Simulation summary

compound	space group	case	method	remark	result	lab value
ordered Hf0.5Ti0.5Se2	Cmmm, #65	-	TPSS	doubtful: it includes the strain energy of another functional's geometry	heat of formation -1.1 eV/atom	-
AsIn3O6	R3, #146	-	HSE06@PBE	-	theoretical E_g (direct) 3.222 eV	-
CHfNbSi	R3m, #160	-	PBE	doubtful: it includes the strain energy of another functional's geometry	heat of formation -0.6 eV/atom	-
KRbCd2F6	Fm-3m	-	PBE	doubtful	min. optical phonon freq. at Γ (imag. as negative) -88.84 cm⁻¹	-
BCOs	P6_3mc, #186	-	PET-OMat-S (machine-learned potential)	-	heat of formation 0.5 eV/atom	-
K5NaS3	P-62m, #189	-	B3LYP	-	theoretical E_g 2.7 eV	-
HfZrS4	P-3m1	-2.4% biaxial strain in the (0001) plane	PET-MAD-S 1.6+D3(BJ) (machine-learned potential)	-	energy difference ΔE with respect to the unstrained lattice 13.33 meV/atom; direction-averaged in-plane stress σ_ip (positive for tension) -4.103 GPa	-
Co3Ge3TaTi2	Amm2, #38	-	PET-OMat-S (machine-learned potential)	-	V/N 14 Å3/atom	-
ordered ZnS0.5Se0.5	P3m1, #156	-	PET-OMat-S (machine-learned potential)	without LO-TO splitting	ω_max(Γ) 283 cm⁻¹	-
orthorhombic P2Si	Pbam, #55	-	r²SCAN+D3(BJ)	-	V/N 20 Å3/atom	P2Si (Pa-3): volume = 15.28 Å³/atom (diffraction)
ordered GaP0.8As0.2	Imm2, #44	-	SevenNet-l3i5 (machine-learned potential)	without LO-TO splitting	ω_max(Γ) 328 cm⁻¹	-
cubic BiLi3	-	-	HSE06	-	theoretical E_g 0.8 eV	band gap = 0.7 eV (thermal gap)
MoN5Ta2W2	C2, #5	pressure: 8 GPa	PBEsol	-	V/N 10 Å3/atom	-
Sc6Lu2CN	Fm-3m	-	PET-OMat-S (machine-learned potential)	-	V/N 20 Å3/atom	-
CdMgO4Zn2	P3m1, #156	-	PBEsol	-	lattice parameter a 3.316 angstrom; cell parameter along the c axis 10.82 angstrom; mass density 5.343 g/cm³; mean nearest-neighbor separation 1.991 angstrom; shortest O nearest-neighbour distance 1.950 angstrom; largest O–ligand distance in the first coordination shell 2.215 angstrom	-
C15 Al2Sc	Fd-3m, #227	-	PBEsol	-	V/N 18 Å3/atom	-